First-principles data

Within vdW-DF-cx, NbTaAl (space group P63/mmc) is found to have a calculated energy gap of 0.00 eV.
Within MS-PBEl, CaPt2Sb2 (space group P4/nmm) (remark: doubtful: it includes the strain energy of another functional's geometry) is found to have a formation enthalpy of -0.76 eV/atom.
Within PET-OMat-S (machine-learned potential), Hf2RuRh (space group P4/mmm) (1 + 1 superlattice) is found to have a formation enthalpy of -0.82 eV/atom.
Within r²SCAN, LaYScGaC (space group Pmm2) (2 + 2 superlattice) is found to have an atomic volume of 22.8 Å^3/atom.
hcp ruthenium (space group P6_3/mmc) was studied in PET-OMAD-S (machine-learned potential), where its atomic volume equals 13.3 Å^3/atom. Experimentally, it has a volume of 13.57 Å³/atom (diffraction).
RbTlK2Cd2O4 (space group P4mm) (1 + 1 superlattice) was studied in PBEsol, where its formation enthalpy equals -0.97 eV/atom.
W2IrPt (space group Pmm2) (3 + 3 superlattice) was studied in r²SCAN, where its N(E) within ~0.4 eV of EF equals 0.504 states/eV per atom.
Within rSCAN, WC-type tantalum carbide is found to have a N(E) within ~0.4 eV of EF of 0.721 states/eV per atom.